In₂GaAs₃ (space group I4/mmm) | DFT-PBEsol | volume 21.3 Å³/atom
rock-salt ZnO, +1.5% axial strain in the [001] direction | rigid-ion Morse (force field) | volume 9.1 Å³/atom; vs experimental value: unstrained ZnO (P63mc): volume = 11.90 Å³/atom (293 K, diffraction)
AgKMnTe₂ (space group I4̄m2) | SevenNet-l3i5 (machine-learned potential) | volume 31.0 Å³/atom
Fe₃Ir₂PdNi₆ (space group Pmm2) | DFT-PBEsol | volume 11.7 Å³/atom
NbRh (space group P4/mmm) | PET-MAD-S 1.6 (machine-learned potential) | volume 15.7 Å³/atom; vs experimental value: volume = 15.38 Å³/atom (diffraction)
Ga₇N₃As₄ (space group R3m), pressurized to 16 GPa | PET-OMAD-S (machine-learned potential) | volume 15.2 Å³/atom
C₄H₉AsO₄S (space group Pc) | HSE06+D3 | volume 11.3 Å³/atom
Ag4Cu5Al3 (space group P3m1) | EAM (force field) | volume 15.1 Å³/atom
C₂ClNO (space group P1̄), pressurized to 0.5 GPa | HSE06+D3 | volume 17.5 Å³/atom
HfTiGe (space group P-62m), +2% uniaxial strain along [11-20] | PET-MAD-S 1.6 (machine-learned potential) | volume 17.8 Å³/atom
Mg₄Li₃Ge (space group R3̄m) | PET-MAD-S 1.6 (machine-learned potential) | volume 19.1 Å³/atom
Mg₂InVO₆ (space group R3) | SevenNet-l3i5 (machine-learned potential) | volume 11.1 Å³/atom
Ge₃Cl₈ (space group F4̄3c), pressurized to 6 GPa | HSE06+D3(BJ) | volume 22.8 Å³/atom
ordered Sn₀.₅Ge₀.₅InP₂ (space group Fmm2) | rMS-RPBEl | volume 24.5 Å³/atom
Ti2ZrSe2Te4 (space group P3m1) | rVV10 | volume 28.1 Å³/atom
SrTa4O11 (space group P6322) | PET-OMat-S (machine-learned potential) | volume 13.5 Å³/atom; vs experimental value: volume = 13.05 Å³/atom (295 K, diffraction)